Computed values

At the GGA-PBE level, Zn₂SSe in #156 (remark: without LO-TO splitting) shows a maximum zone-center phonon frequency (no LO-TO splitting) of 285 1/cm.

At the PET-OMat-S+D3(BJ) (machine-learned potential) level, Al₈Te₂Se₃S₃ in #156 (remark: without LO-TO splitting) shows a maximum zone-center phonon frequency (no LO-TO splitting) of 458 1/cm.

According to Tersoff (force field), open-framework Si (Si24) (remark: without LO-TO splitting) has a maximum zone-center phonon frequency (no LO-TO splitting) of 558 1/cm. Experimentally, Si (Fd-3m) has a highest zone-centre phonon of 523 cm⁻¹ (298 K, Raman scattering).

At the DFT-LDA level, a sheet of InTe (in-plane strain: +2%, biaxial) (remark: without LO-TO splitting) shows a maximum zone-center phonon frequency (no LO-TO splitting) of 206 1/cm.

At the PET-OMat-S (machine-learned potential) level, TiZrSi₂ in #47 (remark: without LO-TO splitting) shows a maximum zone-center phonon frequency (no LO-TO splitting) of 372 1/cm.

According to DFT-LDA, CdNa₂Se₂O₆ in #166 (remark: without LO-TO splitting) has a maximum zone-center phonon frequency (no LO-TO splitting) of 828 1/cm.

At the PET-OMat-S (machine-learned potential) level, KCuWN2 in P-4m2 (remark: without LO-TO splitting) shows a maximum zone-center phonon frequency (no LO-TO splitting) of 485 1/cm.

At the r²SCAN level, CsCl-type RbI (-2% (001) biaxial strain) (remark: without LO-TO splitting) shows a maximum zone-center phonon frequency (no LO-TO splitting) of 70 1/cm. Measurements on RbI (Fm-3m) find a highest zone-centre phonon of 76 cm⁻¹ (film, far-infrared transmission).

At the DFT-LDA level, ZrCe₂Se₆ in #164 (remark: without LO-TO splitting) shows a maximum zone-center phonon frequency (no LO-TO splitting) of 212 1/cm.

According to r²SCAN+SOC, TaZr in #65 (remark: without LO-TO splitting) has a maximum zone-center phonon frequency (no LO-TO splitting) of 126 1/cm.

According to GGA-PBE, LiPN₂ in #122 (-0.5% (001) biaxial strain) (remark: without LO-TO splitting) has a maximum zone-center phonon frequency (no LO-TO splitting) of 1019 1/cm.

According to DFT-LDA, α-CsCl in #221 (remark: without LO-TO splitting) has a maximum zone-center phonon frequency (no LO-TO splitting) of 112 1/cm. Experiment gives CsCl (Pm-3m) a highest zone-centre phonon of 101 cm⁻¹ (film, far-infrared transmission).

According to r²SCAN, GeSi₃ in #31 (remark: without LO-TO splitting) has a maximum zone-center phonon frequency (no LO-TO splitting) of 498 1/cm. As measured, Si0.75Ge0.25 (diamond-type random alloy, Fd-3m) has a highest zone-centre phonon of 502 cm⁻¹ (film, 300 K, Raman scattering).

At the GGA-PBEsol level, marcasite-type RuP₂ in #58 (+3% strain along the [100] axis, no transverse cell relaxation) (remark: without LO-TO splitting) shows a maximum zone-center phonon frequency (no LO-TO splitting) of 490 1/cm.

According to GGA-PBE, Sc₂O₂Te in #139 (remark: without LO-TO splitting) has a maximum zone-center phonon frequency (no LO-TO splitting) of 543 1/cm.

At the GGA-PBE level, SrBF4I in F-43m (remark: without LO-TO splitting) shows a maximum zone-center phonon frequency (no LO-TO splitting) of 987 1/cm.

According to SevenNet-0 (machine-learned potential), a sheet of WSSe (remark: without LO-TO splitting) has a maximum zone-center phonon frequency (no LO-TO splitting) of 388 1/cm.

At the Stillinger-Weber (force field) level, Zn₂STe in #156 (remark: without LO-TO splitting) shows a maximum zone-center phonon frequency (no LO-TO splitting) of 419 1/cm.

At the PBE+D3(BJ) level, Si4C3Ge in P-43m (remark: without LO-TO splitting) shows a maximum zone-center phonon frequency (no LO-TO splitting) of 658 1/cm.

According to Stillinger-Weber (force field), Zn₅S₂SeTe₂ in #119 (remark: without LO-TO splitting) has a maximum zone-center phonon frequency (no LO-TO splitting) of 425 1/cm.

According to SevenNet-l3i5 (machine-learned potential), Co2ZrSi6 in Immm (remark: without LO-TO splitting) has a maximum zone-center phonon frequency (no LO-TO splitting) of 464 1/cm.

According to GFN1-xTB (tight binding), GaB₅N₄P₂ in #38 (remark: without LO-TO splitting) has a maximum zone-center phonon frequency (no LO-TO splitting) of 1312 1/cm.

At the MACE-MPA-0+D3(BJ) (machine-learned potential) level, chalcopyrite CuGaSe2 in I-42d (+1% biaxial strain in the (001) plane) (remark: without LO-TO splitting) shows a maximum zone-center phonon frequency (no LO-TO splitting) of 237 1/cm. Measurements on unstrained CuGaSe2 (chalcopyrite, I-42d) find a highest zone-centre phonon of 273 cm⁻¹ (single crystal, E mode, Raman).

According to GGA-PBE, ZnO (+2% strain along the [11-20] axis, no transverse cell relaxation) (remark: without LO-TO splitting) has a maximum zone-center phonon frequency (no LO-TO splitting) of 497 1/cm. In experiments on unstrained ZnO (P63mc), the highest zone-centre phonon is 551.7 cm⁻¹ (single crystal, 10 K, inelastic neutron scattering).

According to GGA-PBEsol, anatase TiO2 in I41/amd (-1% biaxial strain in the (001) plane) (remark: without LO-TO splitting) has a maximum zone-center phonon frequency (no LO-TO splitting) of 645 1/cm. Experimentally, unstrained TiO2 (anatase, I41/amd) has a highest zone-centre phonon of 639 cm⁻¹ (powder, Raman).

According to GGA-PBE, wurtzite InSb in P63mc (+2% biaxial strain in the (10-10) plane) (remark: without LO-TO splitting) has a maximum zone-center phonon frequency (no LO-TO splitting) of 162 1/cm. In experiments on unstrained InSb (F-43m), the highest zone-centre phonon is 184.8 cm⁻¹.

At the GGA-PBE level, cubic TiCaO₃ in #221 (remark: without LO-TO splitting) shows a maximum zone-center phonon frequency (no LO-TO splitting) of 559 1/cm.

According to PET-OMat-S (machine-learned potential), InN ((0001) biaxial strain, ε∥ = +2.4%, ε⊥ = 0) (remark: without LO-TO splitting) has a maximum zone-center phonon frequency (no LO-TO splitting) of 507 1/cm. In the lab, InN (F-43m) shows a highest zone-centre phonon of 457 cm⁻¹ (film, Raman scattering).

At the r²SCAN level, Ge₂ZrTiO₆ in #25 (remark: without LO-TO splitting) shows a maximum zone-center phonon frequency (no LO-TO splitting) of 837 1/cm.

At the r²SCAN level, WAl in #65 (remark: without LO-TO splitting) shows a maximum zone-center phonon frequency (no LO-TO splitting) of 361 1/cm.

At the TPSS level, β-AlLi (uniaxial strain ε = +3% along [001]) (remark: doubtful: the pseudopotential, basis or grid may have caused an error; without LO-TO splitting) shows a maximum zone-center phonon frequency (no LO-TO splitting) of 296 1/cm.

According to DFT-LDA, NaKH₂ in #123 (shear strain of +1.5% between the [110] and [001] directions) (remark: without LO-TO splitting) has a maximum zone-center phonon frequency (no LO-TO splitting) of 856 1/cm.